First-principles data

HSE06+D3(BJ) gives ordered WSe1.5Te0.5 in Cm an average volume per atom of 20.1 Å³/atom.
Experiment gives CsI (Pm-3m) at ambient pressure a volume of 47.62 Å³/atom (diffraction). PET-OMAD-S (machine-learned potential) predicts that CsCl-type CsI in Pm-3m (at 0.5 GPa) has an average volume per atom of 43.9 Å³/atom.
PBEsol predicts that Pb4SiGe3 in P3m1 has an average volume per atom of 31.0 Å³/atom.
r²SCAN predicts that Ga7Hg in Fm-3m has an average volume per atom of 18.7 Å³/atom.
Experiment gives ZrSiO4 (I41/amd) a volume of 10.93 Å³/atom (diffraction). MS1 predicts that ZrSiO4 in I41/amd has an average volume per atom of 11.0 Å³/atom.
r²SCAN gives CaIn2O4 in Fd-3m (-2.4% biaxial strain in the (001) plane) an average volume per atom of 14.0 Å³/atom.
LDA gives Ba2OPo in P4/nmm an average volume per atom of 30.8 Å³/atom.
r2SCAN+D4 gives LaBaS2F in P4/nmm (biaxial ε∥ = -1%, (100) plane) an average volume per atom of 25.6 Å³/atom.